Simulation summary

Compound  Space group  System  Method  Remark  Result  lab value
HgCoC4N4Se4  I-4  -  DFT (PBEsol)  -  highest spin moment of any atom 2.250 μB  -
GdO₄Sb  #13  -  HSE12s  -  highest spin moment of any atom 6.947 μB  -
MnO₃Ti  #161  -2.4% biaxial strain in the (0001) plane  LAK  -  highest spin moment of any atom 4.404 μB  unstrained MnO3Ti (R3c): ordered moment = 3.9 μB (for Mn, 2 K, neutron diffraction)
FeSe₂Tl₂  #72  on the lattice of K2FeSe2  HISS  doubtful: it relaxed to a cell whose proportions differ from the given one's by over 8%  highest spin moment of any atom 3.658 μB  -
NbO₈Ti₂V  #10  +1% biaxial strain in the (001) plane  r2SCAN meta-GGA  -  highest spin moment of any atom 1.729 μB; ΔE vs. the undeformed cell 1.123 meV per atom; average in-plane stress (σ_xx + σ_yy)/2 (tensile > 0) 2.282 GPa  -
BrCs₂F₆Fe  #139  +2.4% uniaxial strain along [110]  DFT-LDA  -  highest spin moment of any atom 4.030 μB  -
wolframite-type MnMoO4  P2/c  on the lattice of MgMoO4  HSE06 hybrid DFT  -  highest spin moment of any atom 4.468 μB; median photon energy hν for optical transitions 4.856 eV  -
AgCuNiO₂  #62  -  r2SCAN meta-GGA  -  highest spin moment of any atom 0.940 μB  -
Al₁₀TiW  #149  +0.5% biaxial strain in the (0001) plane  DFT (PBEsol)  doubtful  highest spin moment of any atom 0.298 μB  -
Ir₂MnTa  #123  spins parallel  r²SCAN+SOC  -  highest spin moment of any atom 2.926 μB; max. abs. orbital moment on a single atom 0.038 μB  -
F₆LiRbRh  #149  -  HSE06 hybrid DFT  -  highest spin moment of any atom 0.747 μB  -
Cd₄MnS₄Se  #82  spins alternating (101) planes  HSE06 hybrid DFT  -  highest spin moment of any atom 4.465 μB  -
Cu2VSeO3  Cm  -  r²SCAN+D3(BJ)  -  highest spin moment of any atom 0.301 μB  -
LaCmBr3Cl3  P-6  -3% uniaxial strain along [11-20]  HSE06 hybrid DFT  -  highest spin moment of any atom 6.788 μB  -
CoMoO₆Y₂  #148  -  WC  not the ground state  highest spin moment of any atom 1.899 μB  -
manganese sesquioxide  #148  -1% biaxial strain in the (0001) plane  SCAN+rVV10  -  highest spin moment of any atom 4.642 μB  unstrained Mn2O3 (Pbca): ordered moment = 3.1 μB (for Mn, 2 K, neutron powder diffraction)
Ag₂Co₂O₆Te  #12  -  r²SCAN+SOC  -  highest spin moment of any atom 2.668 μB; max. abs. orbital moment on a single atom 0.093 μB  -
Mo3Fe  Pm-3n  -  DFT (PBEsol)  -  highest spin moment of any atom 1.790 μB; polycrystalline Poisson's ratio ν (Hill average) 0.297; longitudinal sound velocity v_l (polycrystalline) 6.498 km/s; isotropic aggregate V_S 3.491 km/s; Debye temperature Θ_D from the average sound velocity 478.7 K  -
As₃H₄MnNS₆  #146  -  r²SCAN0  -  highest spin moment of any atom 4.601 μB  -
Cd2Ru3O8  C2/m  -  HSEsol  -  highest spin moment of any atom 1.336 μB  -
SmHO2  P21/m  -  DFT (PBEsol)  -  highest spin moment of any atom 4.947 μB  -
CuBi2F8  C2/m  -  r2SCAN meta-GGA  -  highest spin moment of any atom 0.788 μB  -
NbO₆V₂  #136  -  HSE06 hybrid DFT  -  highest spin moment of any atom 1.478 μB  -
Ba2LaRuO6  R-3  +3% uniaxial strain along [0001], other dimensions held  HSE06 hybrid DFT  -  highest spin moment of any atom 2.206 μB; uniaxial stress σ (positive in tension) 4.502 GPa  unstrained Ba2LaRuO6 (P-1): ordered moment = 1.96 μB (powder, for Ru, neutron diffraction)